DFT results

FeTeO₄ [Cmmm, #65] / r²SCAN (remark: not the ground state) / maximum spin magnetic moment on a single atom: 3.773 Bohr magnetons
Al₂Mo [Fm-3m, #225] / PBEsol (remark: doubtful) / maximum spin magnetic moment on a single atom: 0.577 Bohr magnetons
CuFe₂Sb₂O₈ [P-1, #2] / PBE+U / maximum spin magnetic moment on a single atom: 3.710 Bohr magnetons
MnPS₃ [C2/m, #12], -3% equibiaxial strain in (001) / rev-vdW-DF2 / maximum spin magnetic moment on a single atom: 4.099 Bohr magnetons / strain energy per atom: 16.17 meV per atom / average in-plane normal stress (+ tensile, − compressive): -4.404 GPa [experiment: unstrained MnPS3 (C2/m): ordered moment = 4.43 μB (for Mn, by neutron diffraction)]
MnCu₂O₃ [Pmmn, #59] / r²SCAN / maximum spin magnetic moment on a single atom: 4.420 Bohr magnetons
VMoSeTe3 [P3m1], on the lattice of WMoSeTe3 / rev-vdW-DF2 / maximum spin magnetic moment on a single atom: 0.823 Bohr magnetons
beta-H₂CoO₂ / HSE06 / maximum spin magnetic moment on a single atom: 2.744 Bohr magnetons
Ag₂NiAlF₇ weberite / r²SCAN / maximum spin magnetic moment on a single atom: 1.770 Bohr magnetons
MgMnO₃ ilmenite / r²SCAN / maximum spin magnetic moment on a single atom: 2.910 Bohr magnetons [experiment: ordered moment = 2.527 μB (for Mn, 3 K, powder neutron diffraction)]
Hf₃VS₈ [P-3m1, #164], +2% equibiaxial strain in (0001) / LDA+U / maximum spin magnetic moment on a single atom: 1.815 Bohr magnetons
Sr₂TiMnO₆ [P4/mmm, #123] / PBE (remark: not the ground state) / maximum spin magnetic moment on a single atom: 2.558 Bohr magnetons
spinel Co₃O₄, at 1.5 GPa / optB88-vdW / maximum spin magnetic moment on a single atom: 2.231 Bohr magnetons [experiment: Co3O4 (Fd-3m) at ambient pressure: ordered moment = 3.25 μB (for Co, 4.2 K, Co2+ site)]
Mn₂ZrTiO₆ [R3, #146], +1.5% equibiaxial strain in (0001) / PBE / maximum spin magnetic moment on a single atom: 4.713 Bohr magnetons
LuFe₆Sn₆ [P6/mmm, #191] / PBE / maximum spin magnetic moment on a single atom: 2.300 Bohr magnetons
MgLu₄Ni [F-43m, #216] / PBE / maximum spin magnetic moment on a single atom: 0.000 Bohr magnetons
LiMnPO₄ [I-4, #82] / PBE / maximum spin magnetic moment on a single atom: 4.855 Bohr magnetons [experiment: LiMnPO4 (olivine, Pnma): ordered moment = 5.2 μB (for Mn, neutron diffraction)]
rutile-type CoF₂, +1.6% equibiaxial strain in (001), other strain components zero / r2SCAN+rVV10 / maximum spin magnetic moment on a single atom: 2.627 Bohr magnetons / strain energy per atom: 4.363 meV per atom / average in-plane normal stress (+ tensile, − compressive): 3.670 GPa [experiment: unstrained CoF2 (rutile, P42/mnm): ordered moment = 2.57 μB (powder, for Co, neutron diffraction)]
TiCu₃O₄ [P2/m, #10] / HSE06 / maximum spin magnetic moment on a single atom: 0.724 Bohr magnetons
CuCr₄AlTe₈ [F-43m, #216], +2.4% axial strain in the [110] direction / PBE / maximum spin magnetic moment on a single atom: 2.982 Bohr magnetons / strain energy per atom: 2.742 meV per atom / applied uniaxial stress (σ > 0 for tension): 1.421 GPa
In₂Al₂V₂O₉ [Pbam, #55] / PBE+U / maximum spin magnetic moment on a single atom: 1.040 Bohr magnetons
FeCo₂NiB₄ [Pm, #6], at 8 GPa / LDA / maximum spin magnetic moment on a single atom: 0.000 Bohr magnetons
NaLiCr2O4 [P2] / PBE+U / maximum spin magnetic moment on a single atom: 2.930 Bohr magnetons
MnCa₄S₅ [P-6m2, #187] / PBEsol / maximum spin magnetic moment on a single atom: 4.299 Bohr magnetons
SrPbCrNbO₆ [F-43m, #216], -0.75% equibiaxial strain in (001) / PBE / maximum spin magnetic moment on a single atom: 2.263 Bohr magnetons / strain energy per atom: 1.554 meV per atom / average in-plane normal stress (+ tensile, − compressive): -2.565 GPa
TlMnF3 [Pm-3m], +2.25% uniaxial strain along [001], other dimensions held / TPSS / maximum spin magnetic moment on a single atom: 4.494 Bohr magnetons [experiment: unstrained TlMnF3 (cubic perovskite, Pm-3m): ordered moment = 4.9 μB (for Mn, 4.2 K, neutron diffraction)]
L10 MnPd [P4/mmm, #123] / LAK / maximum spin magnetic moment on a single atom: 4.116 Bohr magnetons [experiment: MnPd (CuAuI type, P4/mmm): ordered moment = 4.4 μB (for Mn, 298 K, neutron diffraction)]
EuGa₃Al [I4mm, #107], +1.6% axial strain in the [001] direction / PBE / maximum spin magnetic moment on a single atom: 6.560 Bohr magnetons / strain energy per atom: 1.230 meV per atom / applied uniaxial stress (σ > 0 for tension): 1.303 GPa